DFT (r2SCAN) gives Mn4FeIr (space group Cmmm) a theoretical density of 9.67 g/cc, an energy above the lowest-energy combination of other phases of 56 meV/atom, an atomization energy per atom of 4.30 eV atom⁻¹ and a D(EF) of 0.45 per eV per atom.
r²SCAN+rVV10 gives TlBeF3 (space group P2_1/m) a mean atomic volume of 15.3 Å³ per atom.
r²SCAN+U predicts that Sr2Ca2NiO5 (space group C2/m) has a calculated direct band gap of 3.64 eV.
DFT (r2SCAN) gives VNiH3 (space group Cmcm) a theoretical density of 5.53 g/cc, an energy above the lowest-energy combination of other phases of 57 meV/atom, an atomization energy per atom of 3.38 eV atom⁻¹ and a D(EF) of 0.38 per eV per atom.
a learned potential, on a structure that the potential relaxed and DFT didn't gives AlB3O6 (space group P21/c) a V_MLIP (MLIP-relaxed geometry, not DFT-relaxed) of 9.16 Å³ per atom, a formation energy from a machine-learning potential on its own relaxed structure without DFT relaxation of -2.848 eV atom⁻¹ and a ΔE_MLIP vs. competing phases (MLIP-relaxed, not DFT-relaxed) of 56 meV/atom.
DFT-PBE predicts that Lu3AlO6 (space group Cmc2_1) has a theoretical density of 8.51 g/cc, an energy above the lowest-energy combination of other phases of 32 meV/atom and an atomization energy per atom of 6.84 eV atom⁻¹.
DFT-PBE predicts that VS (space group I4_1md) has a heat of formation of -0.89 eV atom⁻¹. When VS (B8, P63/mmc) is measured, the formation enthalpy is -188 kJ/mol (298 K).
r²SCAN+rVV10 gives GdCu2Br5 (space group I4/m) a mean atomic volume of 27.1 Å³ per atom.
r²SCAN linear response predicts that K2FeIO6 (space group R-3m) (transition: Néel) has a Néel temperature in the mean-field approximation (linear response) of 163 K and a θCW (linear response) of -361 K.
DFT (r2SCAN) gives Sc2W3O12 (space group P622) a mean atomic volume of 17.7 Å³ per atom. Experiment gives Sc2W3O12 (Pbcn) a volume of 17.89 Å³/atom (diffraction).
r²SCAN+U predicts that FeV3O6 (space group R3) has a heat of formation of -2.32 eV atom⁻¹.
DFT (r2SCAN) predicts that Li2FeBr4 (space group Cmmm) has a calculated direct band gap of 0.67 eV.